[r²SCAN] Ag2ZrCl6 [R-3]: atomic volume = 25 A^3/atom
[r²SCAN] PdAl2 [Fm-3m]: atomic volume = 17 A^3/atom
[PET-MAD-S 1.6+D3(BJ) (machine-learned potential)] RbAgCdTe2 [I-4m2]: atomic volume = 31 A^3/atom
[rVV10] Sn3PtS4Se2Te2 [P1]: atomic volume = 26 A^3/atom
[LDA] γ'-molybdenum monocarbide [P6_3/mmc], pressurized to 8 GPa: atomic volume = 10 A^3/atom
[r2SCAN+rVV10] LaAuSb2 [P4/nmm]: atomic volume = 26 A^3/atom [experiment: volume 25.66 Å³/atom (diffraction)]
[r²SCAN] KRb2InF4 [Pm]: atomic volume = 22 A^3/atom
[r2SCAN+rVV10] SrRu2As2 [I4/mmm]: atomic volume = 20 A^3/atom
[HSE] GaAlSSe2 [Cc]: atomic volume = 24 A^3/atom
[GAM] MgK2ZnF6 [Fm-3m]: atomic volume = 14 A^3/atom
[BEEF-vdW] CaSnO2 [Pmmn]: atomic volume = 20 A^3/atom
[GGA-PBEsol] Zr3Ti3Zn2Si [P-62m]: atomic volume = 18 A^3/atom
[OFR2] Cs4Cd2SnSi [Amm2]: atomic volume = 42 A^3/atom
[EAM (force field)] AgCu [R-3m]: atomic volume = 15 A^3/atom
[GGA-PBEsol] EuMnCoP2 [I-4m2]: atomic volume = 14 A^3/atom
[PET-OMat-S (machine-learned potential)] Ag4Sn2S2Te3Se [P1]: atomic volume = 30 A^3/atom